tetragonal As1 La1 O1 Rh1 [#129]; MACE-MPA-0 (machine-learned potential); lowest optical phonon at the zone centre (negative if imaginary): 58.13 cm⁻¹
tetragonal Ag1 Au1 Pt1 Ti1 [#119]; EAM (force field); volume: 16 Å³/atom
monoclinic Cd3 Mg2 Se3 Te3 Zn1 [#8]; HISS; volume: 30 Å³/atom
cubic Al8 Au1 Pt3 [#221]; r2SCAN+rVV10; volume: 17 Å³/atom
orthorhombic Al1 In1 Sc2 [#63], cell parameters taken from MgSc2In; HSEsol; computed band gap: 0.0 eV
monoclinic Ag2 Ba2 Bi2 S5 Se1 [#6]; DFT-HSE06; mean distance from Se to its 5 nearest neighbours: 3.052 Å; mean distance from S to its 5 nearest neighbours: 2.922 Å
tetragonal Ba1 In2 Y1 [#123]; DFT-HSE06; formation energy: -0.5 eV/atom
orthorhombic Li1 Mg1 O4 V1 [#63]; vdW-DF2; lowest optical phonon at the zone centre (negative if imaginary): 117.4 cm⁻¹
cubic Fe1 Ga1 Mn2 [#216], under biaxial strain of -2% in the (001) plane; DFT (LDA) (remark: doubtful); net magnetic moment: 0.3 μB/atom; vs measured: unstrained Fe1 Ga1 Mn2 (tetragonal Heusler (D0_22-type), I4/mmm): saturation moment per atom 0.1775 μB (5 K, magnetometry)
tetragonal Al1 Ni6 Ta1 [#123]; HISS; density of states within about 0.2 eV of the Fermi level: 0.112 states/eV per atom
monoclinic N6 Sc5 Y1 [#10]; DFT-PBEsol; bulk modulus: 203 GPa
monoclinic Be2 Hg1 S4 Zn1 [#8]; DFT-PBEsol; formation energy: -0.7 eV/atom
rhombohedral As1 Ba3 H3 Mg3 Sb2 [#146]; DFT-PBEsol; bulk modulus: 37 GPa
orthorhombic C2 Nb1 Ta1 [#59]; DFT (LDA); computed band gap: 0.0 eV
monoclinic Ge4 O9 Sn1 [#5]; DFT-HSE06; volume: 13 Å³/atom
rhombohedral Cr1 F6 [#148]; DFT-r2SCAN; computed band gap: 2.1 eV
tetragonal Pb1 Se1 Te4 Zn4 [#139]; rev-vdW-DF2; formation energy: -0.3 eV/atom
Sc4Te7Se [P1]; DFT-HSE06; energy of mixing from ScSe2 and ScTe2 in the C2/m structure: 18.74 meV/atom
monoclinic Al1 Ga1 I8 Li2 [#5]; DFT-r2SCAN; volume: 41 Å³/atom
rhombohedral Ba1 Ca3 Si8 [#155]; DFT-r2SCAN; density: 2.971 g/cm³; mean distance to the nearest neighbour: 2.625 Å; lattice constant a: 9.201 Å; lattice constant c: 11.03 Å; mean distance from Ba to its 8 nearest neighbours: 3.302 Å; mean distance from Ca to its 8 nearest neighbours: 3.221 Å
Y3SeS2 [P-3m1]; PET-OMAD-S (machine-learned potential); elastic constant C44: 74.80 GPa; Poisson's ratio (Hill average): 0.312; longitudinal speed of sound in a polycrystal: 5.154 km/s; transverse speed of sound in a polycrystal: 2.692 km/s; elastic Debye temperature: 324.1 K
monoclinic Al4 As1 In1 Sb4 [#8]; DFT-r2SCAN; formation energy: -0.3 eV/atom
Li2MgBr4 [Cmmm], +0.75% shear strain between [100] and [001]; DFT-PBEsol; energy relative to the unstrained cell: 0.046 meV/atom; shear stress: 0.088 GPa
1T-VTe2 [#164], under +2.25% shear between [1-100] and [11-20]; rVV10; density of states within about 0.2 eV of the Fermi level: 0.806 states/eV per atom; mean Fermi velocity: 2.030 10⁵ m/s; spin polarisation near the Fermi level: 71.58 %; largest spin moment on one atom: 1.358 μB; energy relative to the unstrained cell: 0.079 meV/atom; shear stress: 0.186 GPa